How well do first-principles methods describe YCl3 (C2/m)?

### Density
| source | value | notes |
|---|---|---|
| expt. | 2.67 g/cm³ | - |
| expt. | 2.61 g/cm³ | monoclinic, 298 K, X-ray density |
| r²SCAN+D4 | 2.63 g/cm³ | calculated |
| PBE+D3(BJ) | 2.706 g/cm³ | calculated |
| r²SCAN+D3(BJ) | 2.707 g/cm³ | calculated |
| r²SCAN+rVV10 | 2.71 g/cm³ | calculated |
| PBE | 2.25 g/cm³ | calculated |

### Cohesive energy
| source | value | notes |
|---|---|---|
| expt. | 4.64 eV per atom | heats of formation |
| r²SCAN+rVV10 | 4.75 eV/atom | calculated |
| diffusion Monte Carlo on cohesion (with LDA's fixed nodes) | 4.75 eV/atom | calculated |
| r2SCAN | 4.61 eV/atom | calculated |
| diffusion Monte Carlo, on the r²SCAN+rVV10 structure | 4.76 eV/atom | calculated |
| PBE | 4.48 eV/atom | calculated |
| RPA, on the r²SCAN+rVV10 structure | 4.53 eV/atom | calculated |
| AFQMC, on the r²SCAN+rVV10 structure | 4.74 eV/atom | calculated |

### Volume
| source | value | notes |
|---|---|---|
| expt. | 31.05 Å³/atom | diffraction |
| vdW-DF2 | 31.87 Å³/atom | calculated |
| PET-OMAD-S+D3(BJ) (machine-learned potential) | 28.18 Å³/atom | calculated |
| r²SCAN0 | 32.13 Å³/atom | calculated |
| HSE06+D3 | 29.27 Å³/atom | calculated |
| revPBE+D3 | 29.58 Å³/atom | calculated |
| PBE0 | 35.49 Å³/atom | calculated |
| PBE | 36.09 Å³/atom | calculated |
| revTPSS | 39.09 Å³/atom | calculated |
| RPBE | 39.86 Å³/atom | calculated |
| HSE06 | 35.5 Å³/atom | calculated |
| r²SCANh | 32.12 Å³/atom | calculated |
| r2SCAN | 32.03 Å³/atom | calculated |
| r²SCAN+D3 | 30.29 Å³/atom | calculated |
| PBEsol | 32.5 Å³/atom | calculated |